DFT results

[MACE-MPA-0 (machine-learned potential)] TlInS2-II (space group R-3m), +2.25% shear strain between [0001] and [11-20] (remark: without LO-TO splitting): highest zone-center phonon frequency = 253 cm-1
[MACE-MPA-0 (machine-learned potential)] CoC2N2S2, sheet, +6% uniaxial strain in its plane, at right angles to a shortest lattice vector, other dimensions held (remark: without LO-TO splitting): highest zone-center phonon frequency = 2040 cm-1
[PET-MAD-S 1.6 (machine-learned potential)] hexagonal Ir2N (space group P63/mmc, no. 194) (remark: without LO-TO splitting): highest zone-center phonon frequency = 239 cm-1
[GFN1-xTB (tight binding)] CuPt-ordered In0.5Ga0.5P (space group R3m, no. 160) (remark: without LO-TO splitting): highest zone-center phonon frequency = 344 cm-1; vs measured: In0.5Ga0.5P (alloy, F-43m): highest zone-centre phonon = 372 cm⁻¹ (infrared transmission)
[PET-OMAD-S (machine-learned potential)] cubic Na2Ca3Te4 (space group P-43m, no. 215) (remark: without LO-TO splitting): highest zone-center phonon frequency = 226 cm-1
[PET-OMAD-S (machine-learned potential)] trigonal MgCdHgSe3 (space group P3m1, no. 156) (remark: without LO-TO splitting): highest zone-center phonon frequency = 276 cm-1
[DFT-LDA] GaSe, sheet, +1.5% uniaxial strain along a shortest lattice vector (remark: without LO-TO splitting): highest zone-center phonon frequency = 311 cm-1
[DFT (PBE)] monoclinic Cd2Bi2O7 (space group C2/m, no. 12) (remark: without LO-TO splitting): highest zone-center phonon frequency = 680 cm-1
[PBE+D3(BJ)] monoclinic InTe (space group C2/m, no. 12), on the lattice of InSe (remark: without LO-TO splitting): highest zone-center phonon frequency = 217 cm-1
[PET-OMat-S (machine-learned potential)] HfMoCN (space group R3m) (remark: without LO-TO splitting): highest zone-center phonon frequency = 579 cm-1
[PET-OMat-S (machine-learned potential)] orthorhombic Hf3CN2 (space group Immm, no. 71) (remark: without LO-TO splitting): highest zone-center phonon frequency = 603 cm-1
[DFT (PBE)] rhombohedral ordered RuGe0.75Si0.25 (space group R3, no. 146) (remark: without LO-TO splitting): highest zone-center phonon frequency = 400 cm-1
[DFT-LDA] SnGeSi4 (space group P3m1), -0.75% uniaxial strain along [1-100] (remark: without LO-TO splitting): highest zone-center phonon frequency = 477 cm-1
[PET-OMat-S+D3(BJ) (machine-learned potential)] orthorhombic BaSrTiSnO6 (space group Pmmm, no. 47), at 2.5 GPa (remark: without LO-TO splitting): highest zone-center phonon frequency = 770 cm-1
[MACE-MPA-0 (machine-learned potential)] rock-salt SnSb, +1% uniaxial strain along [001] (remark: without LO-TO splitting): highest zone-center phonon frequency = 60 cm-1
[PET-OMat-S (machine-learned potential)] rhombohedral Sb, +2.4% biaxial strain in the (0001) plane (remark: without LO-TO splitting): highest zone-center phonon frequency = 146 cm-1; vs measured: unstrained Sb (rhombohedral beta-phase (grey arsenic type), R-3m): highest zone-centre phonon = 149.2 cm⁻¹ (Raman spectroscopy)
[MACE-MPA-0 (machine-learned potential)] rutile-type CoF2, on the lattice of MnF2 (remark: without LO-TO splitting): highest zone-center phonon frequency = 360 cm-1
[PET-OMat-S (machine-learned potential)] Ti2AgCu (space group P4mm) (remark: without LO-TO splitting): highest zone-center phonon frequency = 294 cm-1
[PET-OMat-S (machine-learned potential)] trigonal MnNbSb2 (space group P-3m1, no. 164) (remark: without LO-TO splitting): highest zone-center phonon frequency = 214 cm-1
[PBEsol+U] cubic LiCuS (space group F-43m, no. 216), at 4 GPa (remark: without LO-TO splitting): highest zone-center phonon frequency = 406 cm-1
[DFT (PBEsol)] monoclinic Nb3AsP2 (space group C2, no. 5) (remark: without LO-TO splitting): highest zone-center phonon frequency = 403 cm-1
[DFT (PBE)] monoclinic HfSi2O6 (space group C2, no. 5) (remark: without LO-TO splitting): highest zone-center phonon frequency = 1066 cm-1
[DFT (PBEsol)] monoclinic YIn4N5 (space group C2/m, no. 12), on the lattice of YSc4N5 (remark: without LO-TO splitting): highest zone-center phonon frequency = 627 cm-1
[r2SCAN+D3(BJ)-ATM] hexagonal WS2 (space group P63/mmc, no. 194), +1.2% biaxial strain in the (0001) plane (remark: without LO-TO splitting): highest zone-center phonon frequency = 436 cm-1; vs measured: WS2 (P63/mmc): highest zone-centre phonon = 438 cm⁻¹ (at 300 K, by infrared reflectance, on a pressed pellet)